β-NaFeO2-type zinc germanium nitride, +1% [001] uniaxial strain | hybrid DFT (HSE06) | computed minimum direct energy gap 3.171 eV [observed: unstrained ZnGeN2 (Pna21): band gap = 3.3 eV (approximate value)]
TaMo (Fd-3m, no. 227), at the lattice parameters of WMo | DFT-PBEsol | density of states N(E) averaged over approximately E_F ± 0.2 eV 0.630 states/eV per atom | isotropic shear modulus μ (Hill approximation) 96.74 GPa | VRH Young's modulus 262.0 GPa | c11 465.4 GPa | c12 215.7 GPa | c44 81.50 GPa
BeHg3S4 (P-43m, no. 215) | PET-OMat-S (machine-learned potential) | mean atomic volume 23.1 Å³ per atom
BaSrTl2I6 (R3, no. 146) | DFT-PBEsol | lowest optical phonon frequency at Γ (imaginary shown as negative) 19.91 cm-1 | optical absorption threshold at 10 per micron 3.620 eV | R at 589 nm 15.49 % | n(589 nm) 2.298 | k (589 nm) 0.000 | n(193 nm) 1.382
UO3 (uranium trioxide) (Pm-3m, no. 221) | DFT (r2SCAN) | ΔE_f -3.22 eV per atom [observed: formation enthalpy = -1213.7 kJ/mol (δ, powder, 298.15 K, solution calorimetry)]
Ge3AsO4F3 (R3, no. 146) | optPBE-vdW | ΔE_f -1.68 eV per atom
NaGaTe2 (I4/mcm), on the lattice of InGaTe2 | HSEsol | computed E_g 0.68 eV
InMnVF6 (P312, no. 149), uniaxial strain ∥ [11-20]: -3.6%, transverse dimensions constant | DFT (r2SCAN) | largest single-site spin moment (m_max) 4.601 μ_B | uniaxial stress (+ tensile, − compressive) -2.861 GPa
CoPt4 (I4/mmm), +0.8% biaxial strain in the (001) plane | DFT-PBEsol (remark: doubtful) | magnetocrystalline anisotropy K per atom (K > 0 for an easy axis) 0.237 meV per atom | K_MCA (> 0 for an easy axis) 2.662 MJ/m³ | strain energy 1.939 meV per atom
NiAs-type IrSn (P63/mmc, no. 194), under biaxial strain of -0.75% in the (11-20) plane | DFT (r2SCAN) | out-of-plane strain ε_⊥ for the (11-20) orientation 0.895 %
Au2ZnSiS4 (Pc, no. 7) | SCAN | computed E_g 2.03 eV
BaSrSn2Se4 (P2/m) | DFT-PBEsol | computed E_g 0.92 eV
FeMnPt3Ni (P4mm, no. 99), at 4 GPa | DFT-PBEsol (remark: not the ground state; doubtful) | magnetocrystalline anisotropy K per atom (K > 0 for an easy axis) 0.284 meV per atom | K_MCA (> 0 for an easy axis) 3.498 MJ/m³
In2GaSe2S (P3m1, no. 156), at 1.5 GPa | HSE06+D3 | unit-cell edge length a 3.845 Å | c-axis length 24.15 Å | crystal density 5.256 g/cm³ | mean NN distance 2.525 Å | shortest S–neighbor distance in the first coordination shell 2.501 Å | longest S bond length in the first coordination shell 2.503 Å
TiTaCo5Pt (Pmm2) | PET-OMat-S (machine-learned potential) | lowest optical phonon frequency at Γ (imaginary shown as negative) 113.1 cm-1
TlGeS3 (P-31m, no. 162) | PET-OMAD-S+D3(BJ) (machine-learned potential) | c44 9.68 GPa | Voigt-Reuss-Hill Poisson ratio ν_VRH 0.318
VMn2GaO6 (R3, no. 146) | CHGNet 0.3.0 (machine-learned potential) | lowest optical phonon frequency at Γ (imaginary shown as negative) 120.7 cm-1
Li2MgCdBi2 (P-4m2) | DFT (LDA) | lowest optical phonon frequency at Γ (imaginary shown as negative) 32.83 cm-1
Pd2CuAl4 (R-3m) | DFT (r2SCAN) | mean atomic volume 15.1 Å³ per atom
CdHg2ZnS4 (P3m1) | hybrid DFT (HSE06) | electron band mass 0.12 m0
CaCdZn2O4 (P3m1, no. 156) | DFT-PBEsol | electron band mass 0.24 m0
Tl3GaAlSb5 (Imm2, no. 44) | hybrid DFT (HSE06) | density of states N(E) averaged over approximately E_F ± 0.2 eV 0.022 states/eV per atom
PdAu6Sn (I4/mmm, no. 139) | PET-OMat-S (machine-learned potential) | lowest optical phonon frequency at Γ (imaginary shown as negative) 37.33 cm-1
NiTiO3 (R32), -4.5% biaxial strain in the (0001) plane, other dimensions held | hybrid DFT (HSE06) (remark: not the ground state) | largest single-site spin moment (m_max) 1.662 μ_B [observed: unstrained NiTiO3 (R-3): ordered moment = 2.25 μB (powder, for Ni, neutron diffraction)]
Y2Pd3ZnSi4 (P-4m2), -2% biaxial strain in the (001) plane | DFT (r2SCAN) | mean atomic volume 16.9 Å³ per atom
TlInCuCl2Br2 (I4mm, no. 107) | DFT-PBEsol | crystal density 5.785 g/cm³ | mean NN distance 2.656 Å
CoNi3GeSi3 (Pm, no. 6) | PET-OMat-S (machine-learned potential) | lowest optical phonon frequency at Γ (imaginary shown as negative) 136.9 cm-1
TaVB4 (Pmma) | hybrid DFT (HSE06) (remark: without LO-TO splitting) | highest phonon wavenumber at q = 0 (without LO–TO splitting) 966 cm-1
NbW2Se2Te4 (P3m1, no. 156) | rVV10 (remark: without LO-TO splitting) | highest phonon wavenumber at q = 0 (without LO–TO splitting) 269 cm-1
Ti2H3Br3 (Amm2, no. 38) | r2SCAN+D3(BJ) | magnetic moment 0.07 μB per atom
Zr6CSb (R-3, no. 148) | DFT (r2SCAN) | ΔE_f -0.49 eV per atom
cinnabar (mercury sulfide) (P3221, no. 154), sheared by +4.5% between the [1-100] and [11-20] axes | HSE06+D3 | computed minimum direct energy gap 2.587 eV | hole effective mass m_h* harmonically averaged over directions 0.968 m0 | strain energy 2.086 meV per atom | shear stress 0.464 GPa [observed: unstrained HgS (α (cinnabar, hexagonal), P3121): band gap = 2.0 eV]